- orthorhombic HfSiO4(010) (#65), 13.0 Å film: PBE EA 5.8 eV
- monoclinic GaCuSSe(010) (#9), 7.7 Å film: LDA (remark: doubtful: it includes the strain energy of another functional's geometry) surface energy γ 0.6 J m⁻²
- trigonal Sn3Ge2Si(11-20) (#156), 6.4 Å film, hydrogen-capped: SevenNet-l3i5 (machine-learned potential) excess energy per unit surface area vs. the bulk and free H2 molecules 0.515 J m⁻²
- cubic ReO3 (#221), W on the Re site, 1 in 8: PBEsol (remark: doubtful: it includes the strain energy of another functional's geometry) substitutional energy -2.1 eV
- trigonal SnSSe (#156), As on the S site (site 3 of 3), 1 in 12: LDA (remark: doubtful) total spin moment per cell 0.009 μ_B, largest single-site spin moment (m_max) 0.001 μ_B
- In2GaN3 (Cmc21), (100) surface, 5.2 Å film: PBEsol theoretical min. direct gap 0.211 eV
- tetragonal Hg5S4Te (#119): PBEsol formation energy -0.2 eV atom⁻¹
- monoclinic Cd5S2SeTe2 (#8), neutral S monovacancy (site 2 of 2), 30-atom cell, from the pure elements: r²SCAN+D4 (remark: doubtful: it includes the strain energy of another functional's geometry) formation energy E_f 3.1 eV
- PbSn4Ge3Se8, freestanding sheet: PET-MAD-S 1.6 (machine-learned potential) (remark: doubtful: it relaxed to a cell whose proportions differ from the given one's by over 8%) formation energy -0.3 eV atom⁻¹
- triclinic Zr3CN2 (#2), neutral native N interstitial, 24-atom cell: PBE average DOS within approximately ±0.4 eV of the Fermi level 0.271 states/eV per atom
- monoclinic Mo3WTe4SSe3 (#6): LAK directional harmonic mean hole mass ⟨1/mh*⟩⁻¹ 1.301 m_0
- HfZrO4 (Pmmn), (100) surface, 3.6 Å film: rev-vdW-DF2 ionization potential 6.4 eV
- triclinic Al2In3P4Sb (#1), neutral In monovacancy (next to 4 P), 30-atom cell: PBEsol mean radial displacement of the defect's first coordination shell (positive outward) -0.248 angstrom, largest host-atom relaxation distance 0.318 angstrom
- alpha-MoO3 (#62), freestanding sheet, 1 layer: r²SCAN+rVV10 ionization potential 8.9 eV; vs experiment: MoO3 (Pnma): ionisation energy = 9.5 eV
- orthorhombic Ag2Sr(110) (#74), 10.3 Å film: RPBE average DOS within approximately ±0.2 eV of the Fermi level 0.462 states/eV per atom
- hexagonal W2VN3 (#187), neutral W-on-vanadium antisite, 24-atom cell, from the pure elements: PBE (remark: doubtful: it includes the strain energy of another functional's geometry) formation energy E_f 2.5 eV
- Li2SnN2 (P-3m1), (10-11) surface, 7.5 Å film: PBEsol surface energy γ 1.3 J m⁻²
- monoclinic Cd4ZnMgO6 (#8): PBE Zn–neighbour distance averaged over the 4 closest atoms 2.020 angstrom, Cd–neighbour distance averaged over the 4 closest atoms 2.215 angstrom
- orthorhombic Al6Ni3CoRu2 (#65), neutral C at an interstitial site, 36-atom cell, from the pure elements: r2SCAN formation energy E_f 2.7 eV
- hexagonal HfSe2 (#194), freestanding sheet, 1 layer: PBE+D3(BJ) cleavage energy Ecl 0.4 J m⁻²
- tetragonal Au4Rb3Cs (#123): LDA Voigt–Reuss–Hill shear modulus 8.93 GPa, Young's modulus (Voigt–Reuss–Hill average) 23.62 GPa, c11 39.00 GPa, c12 7.92 GPa, c13 19.77 GPa
- trigonal TiHfSe4 (#164): LAK (remark: doubtful: the average over energy may be far from the value at the Fermi level itself, and can even change the other way) average DOS within approximately ±0.4 eV of the Fermi level 0.136 states/eV per atom
- cubic PbSn3S4 (#221): PBEsol Voigt–Reuss–Hill shear modulus 32.41 GPa, Young's modulus (Voigt–Reuss–Hill average) 82.99 GPa, Poisson's ratio νH in the Hill approximation 0.280, longitudinal sound speed in the polycrystalline material 4.217 km/s, polycrystalline shear wave velocity 2.330 km/s, ΘD (elastic) 267.8 K
- InS (P63/mmc): r²SCAN+D3(BJ) theoretical band gap Eg 1.2 eV; vs experiment: InS (Pnnm): band gap = 1.9 eV (single crystal, 300 K, optical measurements)
- marcasite-type RuP2: HSEsol theoretical band gap Eg 1.2 eV; vs experiment: optical gap = 0.8 eV (300 K, direct)
- monoclinic Bi2Sb2STeSe4 (#6), freestanding sheet, 2 layers: PBE+D3(BJ) (remark: doubtful) EA 5.3 eV
- tetragonal TiHfO4(100) (#119), 5.9 Å film: HSE06 theoretical band gap Eg 4.1 eV; vs experiment: TiHfO4 (orthorhombic, Pbcn): optical gap = 3.42 eV (film, as deposited, indirect allowed transition, XPS Hf:Ti 0.48:0.52, optical absorption)
- beta-Sn3N4(0001), 3.4 Å film: PBE+D3(BJ) EA 4.8 eV
- Bi4TeS5, sheet: HSE06 EA 5.1 eV
- Zr, (111) film, about 10 Å thick: r2SCAN average DOS within approximately ±0.2 eV of the Fermi level 1.515 states/eV per atom
- monoclinic SnGeSi(100) (#12), 12.4 Å film, hydrogen-capped: HSEsol theoretical band gap Eg 1.0 eV
- triclinic Mo2WNbS8 (#1), neutral S monovacancy (site 1 of 8), 24-atom cell, from the pure elements: PBE+D3(BJ) (remark: doubtful: it relaxed to a cell whose proportions differ from the given one's by over 8%) formation energy E_f 3.6 eV